Within DFT (PBEsol), MgFeF$_{4}$ (Cmmm) is found to have an average volume per atom of 11.4 Å³ per atom.
Within r2SCAN meta-GGA, Sn$_{2}$ZrSiO$_{6}$ (Amm2) is found to have an electron band mass of 0.34 m_e.
Within DFT (PBE), DyNbS$_{4}$ (I$\bar{4}$m2) (under 3 GPa) is found to have a near-E$_{F}$ spin polarization of -96.68 % and a largest on-site spin moment of 4.880 Bohr magnetons.
Within DFT (PBE), Ti4Cu5Ni (P4/mmm) is found to have a magnetic moment per atom of 0.29 μ_B/atom.
Within DFT (PBEsol), Mn$_{2}$Sb (P4/nmm) (ferromagnetically ordered) is found to have an electronic DOS in a window of about ±0.2 eV centered on the Fermi energy of 0.869 states/eV per atom and a largest on-site spin moment of 3.021 Bohr magnetons. Experimentally, Mn2Sb (Cu2Sb type, P4/nmm) has an ordered moment of 3.87 μB (for Mn, site M(II)).
CdZnS$_{2}$ (P3m1) (under uniaxial strain of -0.75% in the [1$\bar{1}$00] direction) was studied in DFT (PBE), where its average transverse strain equals 0.233 %.
Within PET-OMAD-S (machine-learned potential), hcp Ba (P63/mmc) is found to have an average volume per atom of 58.3 Å³ per atom. Experimentally, Ba (Im-3m) has a volume of 63.44 Å³/atom (300 K, diffraction).
CoCu2 (P-3m1) was studied in WC, where its electronic DOS in a window of about ±0.2 eV centered on the Fermi energy equals 0.766 states/eV per atom, its Fermi-surface average of v$_{F}$ equals 3.904 10⁵ m/s, its near-E$_{F}$ spin polarization equals -53.89 % and its largest on-site spin moment equals 1.488 Bohr magnetons.
Within WC, AuCuSnBi (P3m1) is found to have an average volume per atom of 21.8 Å³ per atom.
Within DFT (PBE), PdSnSb$_{2}$ (R3m) is found to have a calculated electronic band gap of 0.00 eV.
Within AM05, BeCdO$_{2}$ (P3m1) (constrained to the BeZnO$_{2}$ lattice) is found to have a calculated E$_{g}$ (direct) of 1.064 eV.
Within DFT-LDA, GaAl$_{2}$N$_{3}$ (P3m1) (P3m1 ordering, 17% unlike pairs) is found to have a crystal density of 4.347 g/cm^3, a ⟨d$_{NN}$⟩ of 1.894 Å, a length of lattice vector a of 3.115 Å and a c-axis length of 15.07 Å.
CdZnIn$_{4}$O$_{8}$ (F$\bar{4}$3m) was studied in r2SCAN meta-GGA, where its electron band mass equals 0.20 m_e.
Within CHGNet 0.3.0 (machine-learned potential), BN (Fm-3m) is found to have an average volume per atom of 5.6 Å³ per atom. Experiment gives BN (F-43m) a volume of 5.91 Å³/atom (diffraction).
Sc3GaN4 (R-3m) was studied in LDA (VWN), where its calculated E$_{g}$ (direct) equals 1.457 eV.
InGaAlAs$_{3}$ (P3m1) was studied in GFN1-xTB (tight binding), where its polycrystalline shear modulus in the Voigt-Reuss-Hill approximation equals 17.64 GPa, its isotropic Young's modulus in the Voigt–Reuss–Hill (VRH) scheme equals 48.24 GPa, its elastic constant C$_{11}$ equals 92.27 GPa, its elastic constant C$_{12}$ equals 45.80 GPa, its elastic constant C$_{13}$ equals 42.62 GPa and its elastic constant C$_{33}$ equals 96.85 GPa.